Simulation summary

Formula & Space group & System & experiment & Functional & Remark & Result \\
\hline
triclinic GaAuTe$_{2}$ & P1, no. 1 & - & - & r2SCAN & doubtful: it relaxed to a cell whose proportions differ from the given one's by over 8% & V/N 31.1 Å³/atom \\
rhombohedral In$_{7}$P$_{6}$Sb & R3m, no. 160 & under +3% shear between [1$\bar{1}$00] and [11$\bar{2}$0] & - & HSE06 & - & calculated bandgap energy 0.00 eV \\
orthorhombic Ti$_{3}$NbC$_{2}$Si$_{2}$ & Pmm2, no. 25 & - & - & SOGGA & - & electronic density of states near the Fermi level (within about 0.2 eV) 0.653 states/eV per atom \\
rock-salt SnSe & Fm$\bar{3}$m, no. 225 & -3% uniaxial deformation along [111] & - & PBEsol & - & wavenumber of the lowest-lying optical phonon at the Brillouin zone centre (negative if imaginary) 34.33 cm^-1 \\
monoclinic InK$_{2}$CsCl$_{4}$ & P2/m, no. 10 & - & - & r2SCAN & - & CBM effective mass 0.74 m_0 \\
rhombohedral B$_{4}$AsSb$_{3}$ & R3m, no. 160 & - & - & r2SCAN & - & V/N 17.0 Å³/atom \\
MoGeO2 & R-3m & -3% uniaxial strain along [11-20], other dimensions held & - & HSE12s & - & calculated bandgap energy 0.00 eV \\
VPbO2 & R-3m & +3% uniaxial strain along [1-100] & - & r2SCAN+SOC & - & magnetization M 0.46 μB per atom \\
tetragonal Al$_{2}$CuLiTe$_{4}$ & I$\bar{4}$, no. 82 & - & - & LDA & without LO-TO splitting & maximum zone-center phonon frequency (no LO-TO splitting) 372 cm^-1 \\
Ca4P2O & I4/mmm & - & - & LDA & - & calculated bandgap energy 1.05 eV \\
tetragonal Mg$_{3}$BN$_{3}$ & P4/mmm, no. 123 & - & - & r2SCAN0 & - & calculated min. direct gap 2.524 eV \\
hcp Ni & - & - & Ni (Fm-3m): ordered moment 0.62 μB (for Ni, neutron scattering) & WC & - & electronic density of states near the Fermi level (within about 0.2 eV) 1.963 states/eV per atom; Fermi velocity averaged over the Fermi surface 2.031 10⁵ m/s; spin polarisation near the Fermi level -82.45 %; maximum local spin moment 0.660 μ_B \\
PdTe2 & P-3m1 & - & - & PBEsol+DMFT & - & largest local d moment surviving at long times in the paramagnet 0.013 μ_B; maximum instantaneous local moment of a d shell 0.818 μ_B; mass enhancement factor 1.018 \\
monoclinic CdSrH$_{2}$O$_{2}$F$_{2}$ & Pm, no. 6 & - & - & PBEsol+D3(BJ) & - & calculated min. direct gap 3.107 eV \\
CsYSe2 & P-3m1 & - & - & PBEsol & - & c$_{13}$ 20.09 GPa; c$_{33}$ 83.74 GPa; c$_{44}$ 18.64 GPa; Poisson's ratio (Voigt–Reuss–Hill average) 0.265; aggregate compressional wave velocity V$_{P}$ 3.631 km s⁻¹; polycrystalline transverse sound velocity 2.054 km s⁻¹ \\
tetragonal AlIr$_{2}$TaSr & I$\bar{4}$m2, no. 119 & - & - & PBEsol & - & electronic density of states near the Fermi level (within about 0.2 eV) 0.769 states/eV per atom; shear modulus (VRH average) 40.03 GPa; polycrystalline Young's modulus (Hill) 109.5 GPa; c$_{11}$ 177.0 GPa; c$_{12}$ 114.8 GPa; c$_{13}$ 115.8 GPa \\
Na2CaO2 & P-3m1 & - & - & WC & - & V/N 13.8 Å³/atom \\
hexagonal TaHfAsP & P6$_{3}$mc, no. 186 & - & - & LDA & - & calculated bandgap energy 0.00 eV \\
tetragonal NiLa$_{2}$C$_{2}$ & I4/mmm, no. 139 & - & - & HSE06 & - & V/N 18.7 Å³/atom \\
AgCu4Sn & F-43m & - & - & PBEsol & - & a-axis lattice constant 6.939 Å; volumetric mass density 9.559 g/cm³; mean distance to the closest neighbouring atom 2.590 Å \\
SrAgO2 & P4/mmm & - & - & SevenNet-l3i5 (machine-learned potential) & - & E$_{f}$ -1.46 eV per atom \\
orthorhombic MoLaN$_{3}$ & Pmc2$_{1}$, no. 26 & +0.8% uniaxial deformation along [010] & - & r2SCAN+SOC & - & calculated bandgap energy 1.07 eV \\
hexagonal Ca$_{3}$SeC$_{3}$ & P$\bar{6}$m2, no. 187 & -1.5% uniaxial deformation along [0001] & - & mBJ & - & calculated min. direct gap 2.666 eV \\
orthorhombic AlZn$_{2}$BaGe & Fmm2, no. 42 & - & - & r2SCAN+SOC & - & calculated bandgap energy 0.00 eV \\
monoclinic Ti$_{2}$RuHfN$_{2}$ & Pm, no. 6 & - & - & WC & - & electronic density of states near the Fermi level (within about 0.2 eV) 0.533 states/eV per atom \\
orthorhombic ordered KCuSe$_{0.25}$S$_{0.75}$ & Imm2, no. 44 & - & - & r2SCAN0 & - & calculated bandgap energy 2.34 eV \\
hexagonal TaC$_{2}$ & P6/mmm, no. 191 & - & - & PBEsol & - & E$_{f}$ 1.27 eV per atom \\
tetragonal Pt$_{4}$Ru$_{2}$Sc$_{3}$Zr$_{3}$ & I4/mmm, no. 139 & - & - & rev-vdW-DF2 & doubtful: it includes the strain energy of another functional's geometry & E$_{f}$ -0.97 eV per atom \\
monoclinic V$_{3}$WSi$_{3}$Ge & Pm, no. 6 & - & - & BEEF-vdW & - & electronic density of states near the Fermi level (within about 0.2 eV) 0.633 states/eV per atom \\
HfGaAl & P4/nmm & - & - & r2SCAN-L & doubtful: it includes the strain energy of another functional's geometry & E$_{f}$ -0.40 eV per atom \\
monoclinic AgCuSiSe$_{3}$ & P2$_{1}$, no. 4 & - & - & HSE06 & - & calculated bandgap energy 1.66 eV \\
In2SnTe3S2 & P1 & - & - & HSE06 & - & m$_{h}$* (harmonic average over directions) 1.054 m_0 \\